PbC4NH5S2 (P-1): calculated and measured properties

Volume. Calculations give 12.26 Å³/atom with r²SCAN+rVV10 and 13.15 Å³/atom with r2SCAN. In the lab it is 12.70 Å³/atom (diffraction).